Within HSE06, Hg3Zn3Se4Te2 (space group P3m1, trigonal) (uniaxially strained by -1.5% along [0001]) is found to have a computed minimum direct band gap of 0.600 eV.

Mo6SnPb (space group P4/mmm, tetragonal) was studied in GGA-PBEsol, where its formation energy per atom equals 0.44 eV/atom.

Within GGA-PBEsol, MgNi5Sn (space group P4/mmm, tetragonal) (cell parameters taken from MgPd5Sn) is found to have an aggregate shear-wave velocity V_S of 1.921 km/s and a θ_D from the mean sound velocity of 249.1 K.

CdZn2O3 (space group P3m1) (+0.75% biaxial strain in the (10-10) plane) was studied in PBEsol+D3, where its computed bandgap equals 0.00 eV.

InAlAs2 (space group P3m1, trigonal) was studied in r²SCAN, where its mean atomic volume equals 25.6 Å³/atom.

Within r²SCAN, Zr3W2 (space group I4/mmm) (+1.6% uniaxial strain along [001]) is found to have a computed bandgap of 0.00 eV.

YCoGa5 (space group P4/mmm) (+2.25% biaxial strain in the (001) plane, other dimensions held) was studied in r²SCAN, where its average nearest-neighbor distance ⟨d_NN⟩ equals 2.634 Å, its shortest Y–X distance (X in the first shell) equals 3.006 Å and its maximum distance from Y to its first-shell neighbors equals 3.025 Å.

Fe3Pt (space group P4/mmm, tetragonal) was studied in PET-OMat-S (machine-learned potential), where its mean atomic volume equals 12.9 Å³/atom. As measured, Fe3Pt (Pm-3m) has a volume of 12.97 Å³/atom (diffraction).

Ta3WTi2C6 (space group P-3m1, trigonal) was studied in r²SCAN, where its DOS near E_F (about ±0.4 eV) equals 0.315 states/eV per atom.

Within vdW-DF2, La4PdAg3 (space group Pmm2) (remark: doubtful: it includes the strain energy of another functional's geometry) is found to have a formation energy per atom of -0.44 eV/atom.

Within PET-OMat-S (machine-learned potential), Mn5Ge2 (space group C2/c) is found to have a formation energy per atom of -0.04 eV/atom.

BaSrZr2O6 (space group R3m) (at 20 GPa) was studied in GGA-PBEsol (remark: doubtful: the cell's symmetry or starting geometry may have kept it from a lower structure), where its computed minimum direct band gap equals 3.429 eV.

Within mBJ, B3 BeTe ((111)-plane biaxial strain: +1.6%, cell clamped out of plane) is found to have a direction-averaged hole mass m_h (harmonic mean) of 0.344 m_0.

C28H26N4S4 (space group P-1, triclinic) (at 1.5 GPa) was studied in PBEsol+D3(BJ), where its computed bandgap equals 0.74 eV.

Ni2InCuSn4 (space group P-3m1, trigonal) (cell parameters taken from Ni2PdCuSn4) was studied in LAK, where its DOS near E_F (about ±0.2 eV) equals 0.356 states/eV per atom.

Within HSE06, Co3Pd2 (space group R-3m) (spins ferromagnetic) (remark: doubtful: it includes the strain energy of another functional's geometry) is found to have a formation energy per atom of -0.07 eV/atom.